Simulation summary

According to r²SCANh, B8 BeSe has a theoretical minimum direct band gap of 3.52 eV, a mass density of 4.95 g/cc and an E_compound − E_competing phases of 573 meV atom⁻¹. Experiment gives BeSe (sphalerite, F-43m) a density of 4.315 g/cm³. Experiment gives BeSe (zincblende, F-43m) a smallest direct gap of 5.5 eV (direct gap at zone centre). According to DFT (r2SCAN), tetragonal Zr2Nb3AlGeSi2 in P41 has a cell volume per atom of 17.3 Å³/atom. According to r²SCAN+rVV10, Na5Mg10In4GaTe20 in P21 has a cell volume per atom of 35.2 Å³/atom. At the DFT (r2SCAN) level, orthorhombic Hf2CuZnGe2 in Immm shows a theoretical band gap Eg of 0.00 eV. According to DFT (r2SCAN), the (011) face of CrB-type HfAl has an E_surf of 2.04 J m⁻². According to DFT (r2SCAN), BeCN2 in Pnma has a mass density of 2.15 g/cc, an E_compound − E_competing phases of -84 meV atom⁻¹ and a cohesive energy Ec of 5.83 eV per atom. At the hybrid DFT (HSE06) level, orthorhombic NaAlTe2 in Pna21 shows a theoretical minimum direct band gap of 3.06 eV and a theoretical Eg^SOC of 2.74 eV. According to DFT (r2SCAN), UReB4 in Pmmm has a mean specific surface energy of the Wulff polyhedron of 1.66 J m⁻², a flatness of the Wulff polyhedron of 1.19, a Wulff shape elongation of 1.06, a Wulff crystal sphericity of 0.91 and a ΔEf (5 nm particle) of -0.139 eV per atom. According to hybrid DFT (HSE06), wurtzite MgTe has a theoretical band gap Eg of 3.38 eV. In experiments on it, the band gap is 3.49 eV (β, wurtzite, direct). At the DFT (r2SCAN) level, antiperovskite Nd3SnN in Pm-3m shows a ΔHf of -1.11 eV per atom. According to G₀W₀@r²SCAN (with r²SCAN's spin-orbit coupling added), Sr4As2S in I-42d has a theoretical G0W0+SOC direct band gap of 2.58 eV and a theoretical energy difference between the lowest direct and fundamental quasiparticle gaps (G₀W₀ including spin–orbit coupling) of 0.00 eV. According to DFT (r2SCAN), orthorhombic Ca3Au4Ga7 in Immm has a bulk modulus B0 of 73 GPa. At the derived from HSE06, and from the study of a defect (r²SCAN, against HSE06's band edges) level, the hydrogen interstitial in rhombohedral BeGa2O4 in R-3 shows a formation energy of H⁺ with the Fermi level at the H donor level of 2.14 eV. According to DFT (r2SCAN), Cu2Ti6O13 in C2/m has a cell volume per atom of 12.7 Å³/atom. At the r²SCAN+rVV10 level, rhombohedral PbSn2Te4 in R3m shows a mass density of 6.93 g/cc, a cohesive energy Ec of 3.13 eV per atom and an electronic DOS g(EF) of 0.575 per eV per atom. According to DFT (r2SCAN), hexagonal LiY3SiS7 in P63 has a net magnetic moment μ of 0.00 μ_B/atom. At the r²SCAN+rVV10 level, the (112) face of tetragonal ScZrRh2SbTe in P-4m2 shows an E_surf of 1.61 J m⁻². According to hybrid DFT (HSE06), monoclinic Y7Cu16GaO32 in P2 has a mass density of 6.17 g/cc. According to the study of a defect (r²SCAN+rVV10, against HSE06's band edges), a lanthanum substitutional on radium in orthorhombic Ra3SiO in Pnma has a defect formation enthalpy at mid-gap EF under the growth conditions most favourable to the defect of 0.49 eV. According to r²SCAN+rVV10, with faces that a learned potential relaxed and DFT didn't, orthorhombic Al2SnS4 in Pnna has an E_form of a 5 nm particle from MLFF-relaxed slabs not re-relaxed in DFT of -0.946 eV per atom. According to r²SCAN+rVV10, TiSeS in Pnma has a theoretical band gap Eg of 0.00 eV. According to r²SCAN+rVV10, hexagonal BaTa3Se6 in P-62m has a cell volume per atom of 25.7 Å³/atom. According to hybrid DFT (HSE06), Ag2CrO4 in Pnma has a ΔHf of -0.90 eV per atom. Experimentally, it has a formation enthalpy of -1.083 eV/atom (298 K, Barin's thermochemical tables). At the DFT (r2SCAN) level, a dilute O impurity in rhombohedral CaYHf3N5 in R3m shows a ΔH_sol(O on N site) of -6.98 eV, a N-site substitutional solution enthalpy of O at solute saturation of -0.56 eV and a volume change per O atom substituting for N of -3.3 Å3. At the DFT (r2SCAN) level, rhombohedral Ba4ScHfTa2O12 in R-3m shows a cell volume per atom of 14.1 Å³/atom. At the r²SCAN+rVV10 level, hexagonal Hf2In2N in P63/mmc shows a ΔHf of -0.94 eV per atom. At the learned potential, on a structure that it relaxed and DFT didn't level, the (111) surface of Sc3InO6 in Ia-3 (slab: large) shows an OH adsorption energy E_ads by machine-learned force field (MLFF-optimised geometry, not re-optimised with DFT) of 1.38 eV. At the DFT (r2SCAN) level, monoclinic CsRbBa3Mo3Re2O20 in C2 shows a cell volume per atom of 18.2 Å³/atom. At the r²SCAN+rVV10 level, rhombohedral Li2MgSn2Se4 in R3m shows a cell volume per atom of 22.5 Å³/atom. According to DFT (r2SCAN), K8Tl3MgTaO3F12 in I4mm has a mass density of 4.67 g/cc and a cohesive energy Ec of 4.27 eV per atom. According to DFT (r2SCAN), W4BeB4 in Amm2 has a net magnetic moment μ of 0.00 μ_B/atom. At the DFT (r2SCAN) level, hexagonal Zr3Ta2N4 in P63/mmc shows a mass density of 10.21 g/cc, an E_compound − E_competing phases of 59 meV atom⁻¹, a cohesive energy Ec of 7.38 eV per atom and an electronic DOS g(EF) of 0.24 per eV per atom.